Computed values

Mg7Co2O9 (Cmmm) by HSE06 → theoretical energy gap 4.43 eV
Cd₆Zn(SH)S₆Cl (Cm, monoclinic) by HSE06 → theoretical energy gap 2.47 eV
ZnSc2Se4 (Fd-3m) by DD-RSH-CAM with spin-orbit coupling → theoretical energy gap 1.16 eV [experiment: band gap = 1.35 eV (powder, diffuse reflectance)]
Zn3TeO6 (R-3) by HSE06 → theoretical energy gap 3.33 eV